DFT results

[r²SCANh] BaGa2N4Zn2 [Cm]: computed minimum vertical gap between the valence and conduction bands = 2.39 eV, theoretical density = 6.59 g/cm^3
[DFT-HSE06] Hg2ZnWO6 [R-3]: computed minimum vertical gap between the valence and conduction bands = 2.78 eV
[DFT-HSE06] AgNdSe2 [R-3m] (remark: 4f levels left out): computed minimum vertical gap between the valence and conduction bands = 2.69 eV
[DFT-r2SCAN] BC3N3Sr2 [P21/m]: computed minimum vertical gap between the valence and conduction bands = 1.20 eV
[r²SCAN+rVV10] RaS·8H2O [Amm2]: computed minimum vertical gap between the valence and conduction bands = 3.96 eV
[DFT-HSE06] CuK3O2 [P42/mnm]: computed minimum vertical gap between the valence and conduction bands = 3.31 eV
[DFT-PBE] Br4Ho4Os [C2/c] (remark: 4f levels left out): computed minimum vertical gap between the valence and conduction bands = 0.71 eV
[HSEsol] Na2S3Th [C2/c]: computed minimum vertical gap between the valence and conduction bands = 3.36 eV, theoretical density = 4.43 g/cm^3, formation energy with respect to competing phases = 8 meV atom⁻¹
[DFT-r2SCAN] BaCuO2 [Cmcm]: computed minimum vertical gap between the valence and conduction bands = 1.18 eV
[DFT-HSE06] Ba2OTe [P4/nmm]: computed minimum vertical gap between the valence and conduction bands = 2.64 eV [measured: band gap 2.93 eV (single crystal, optical absorption edge)]
[DFT-HSE06] BeAlAsTe [Pca21]: computed minimum vertical gap between the valence and conduction bands = 2.56 eV
[r²SCAN+rVV10] Tl2Cd2Te3 [Cmc21]: computed minimum vertical gap between the valence and conduction bands = 0.64 eV
[DFT-HSE06] CsCuNaSb [Pbcm]: computed minimum vertical gap between the valence and conduction bands = 1.58 eV
[r²SCAN+U+rVV10] LiNiO2 [C2/m]: computed minimum vertical gap between the valence and conduction bands = 1.03 eV [measured: LiNiO2 (R-3m): band gap 0.4 eV (powder)]
[DFT-HSE06] Bi3CaCs3Sr2 [Pmmn]: computed minimum vertical gap between the valence and conduction bands = 1.54 eV
[DFT-HSE06] Sr2Te4Th [I-42d]: computed minimum vertical gap between the valence and conduction bands = 1.94 eV